formula & space group & system & method & remark & result & expt. \\
\hline
Be$_3$S$_3$SeZn & P3m1 & - & B3LYP & - & calculated minimum direct band gap 4.796 eV & - \\
calcium carbonate & Imm2 & - & rMS-RPBEl & - & mean atomic volume 12.8 Å³/atom & CaCO3 (R-3c): volume = 12.14 Å³/atom (diffraction) \\
rubidium lithium lead oxide Rb$_2$Li$_2$PbO$_4$ & C2/m & - & SCAN & doubtful: it includes the strain energy of another functional's geometry & enthalpy of formation -1.63 eV/atom & - \\
strontium lanthanum niobium oxide Sr$_2$LaNbO$_6$ & R$\bar{3}$ & constrained to the Ba$_2$LaNbO$_6$ lattice & GGA-PBEsol & without LO-TO splitting & maximum zone-center phonon frequency (no LO-TO splitting) 702 1/cm & - \\
Be2ZnHgS4 & P-42m & -1% biaxial strain in the (001) plane & r²SCAN & - & calculated minimum direct band gap 2.278 eV & - \\
Sr2AlTaO6 & I4/m & - & vdW-DF-cx & - & mean atomic volume 11.8 Å³/atom & - \\
BaMgC2O6 & R-3 & - & BLYP & - & mean atomic volume 13.2 Å³/atom & BaMgC2O6 (R32): volume = 12.19 Å³/atom (diffraction) \\
Nb2W5 & R-3m & - & r²SCAN & - & mean atomic volume 16.4 Å³/atom & - \\